Calculated properties

Experimentally, MgZn2O3 (alloy, P63mc) has a band gap of 3.99 eV (film, optical transmission). GW (G₀W₀@PBEsol) predicts that tetragonal MgZn₂O₃ (magnesium zinc oxide) (I-4m2) ((110) biaxial strain, ε = +1%) has a theoretical smallest direct gap of 2.924 eV.